| Crystal | Symmetry | Case | Functional | Remark | Average volume per atom [Å^3/atom] | measured |
|---|---|---|---|---|---|---|
| TlPbGeO3F | P-6m2 | - | LDA | - | 18.5 | - |
| PtFe6Ni7 | P4/mmm | under an applied pressure of 3 GPa | PET-OMat-S (machine-learned potential) | - | 11.4 | - |
| LaMn2 | Fd-3m | - | r2SCAN | not the ground state | 21.4 | - |
| Sr2PtO4 | Cmmm | - | MACE-MPA-0 (machine-learned potential) | - | 17.0 | - |
| HfTiCSi | R3m | - | r2SCAN | - | 14.3 | - |
| C3Si7 | Cm | - | MEAM (force field) | - | 14.2 | - |
| Y2Pt4ZnGa3 | P-4m2 | uniaxial [110] strain of -1.2% | SevenNet-0 (machine-learned potential) | - | 18.6 | - |
| Rh5Al3 | Cmmm | biaxially strained by -0.5% in the (001) plane | PBEsol | - | 13.3 | - |
| In7Te | Fm-3m | - | PBEsol | - | 26.7 | - |
| C52H46S4 | P-1 | - | r2SCAN+rVV10 | - | 10.3 | - |
| MoMnAs | P-43m | - | r2SCAN | - | 15.3 | - |
| WCr2PtC | P4/mmm | - | HSE06 | - | 12.9 | - |
| TiNiSi-type MnCoGe | - | - | SevenNet-l3i5 (machine-learned potential) | - | 13.0 | - |
| LiPdAu3C6N6 | P312 | - | r2SCAN | - | 15.9 | - |
| CdZn4S2Se3 | Imm2 | biaxially strained by -2% in the (100) plane | PET-OMat-S (machine-learned potential) | - | 22.8 | - |
| Mg3Hg3Se4Te2 | P3m1 | under an applied pressure of 2 GPa | PET-MAD-S 1.6 (machine-learned potential) | - | 28.9 | - |
| Rh2Cu3 | R-3m | - | HSEsol | - | 12.3 | - |
| MnCu2NiTe4 | P-42m | - | PET-OMat-S (machine-learned potential) | - | 24.5 | - |
| Co2Pd2Cu | I4mm | - | PET-OMat-S (machine-learned potential) | - | 12.9 | - |
| Zn4SSePo2 | I-42m | uniaxial [110] strain of +3% | HSE06 | - | 26.7 | - |
| Au2InSn2 | P63/mmc | - | r2SCAN | - | 23.9 | - |
| PbWO3 | Cmmm | - | r2SCAN | - | 12.9 | - |
| HfTiW2Si4 | Pmmm | - | PBEsol | - | 14.8 | - |
| Mg2CuGaSe4 | I-4 | at 6 GPa | PBEsol | - | 21.9 | - |
| C6H10Cl4N4Pt | P-1 | under an applied pressure of 2 GPa | r2SCAN+D3(BJ) | - | 11.1 | C6H10Cl4N4Pt (P-1) at ambient pressure: volume 12.15 Å³/atom (293 K, diffraction) |
| Hf4ZnGaN2 | P-6m2 | uniaxial [11-20] strain of +1% | r2SCAN | - | 15.4 | - |
| ScPt5Sn2 | I4/mmm | - | PET-OMAD-S (machine-learned potential) | - | 16.8 | - |
| Mg7Li | P-6m2 | - | LDA | - | 21.1 | - |
| Ga4NP3 | P3m1 | at 6 GPa | PBEsol | - | 16.9 | - |
| Rb2UBr6 | Fm-3m | - | HSE06 | - | 38.6 | - |
| C4Br4S3 | P-1 | biaxially strained by +1.5% in the (010) plane | HSE06+D3 | - | 25.5 | - |
| SrSn2Te3 | Immm | - | r2SCAN | - | 34.5 | - |